{"compound": "Y2Pd2Pb", "space_group": "P4/mbm, tetragonal", "system": "+0.5% uniaxial strain along [001]", "method": "PET-OMat-S (machine-learned potential)", "atomic volume [Å^3/atom]": 22.9, "expt.": "unstrained Y2Pd2Pb (P4/mbm): volume 21.95 Å³/atom (diffraction)"}
{"compound": "Ni3Sb", "space_group": "Pm-3m", "method": "PBE", "atomic volume [Å^3/atom]": 13.0, "expt.": "Ni3Sb (Pmmn): volume 13.02 Å³/atom (diffraction)"}
{"compound": "Sc2AlN3", "space_group": "Immm, orthorhombic", "method": "PET-OMAD-S+D3(BJ) (machine-learned potential)", "atomic volume [Å^3/atom]": 10.0}
{"compound": "CaCdPt5Zn5", "space_group": "P3m1, trigonal", "method": "PBEsol", "atomic volume [Å^3/atom]": 17.2}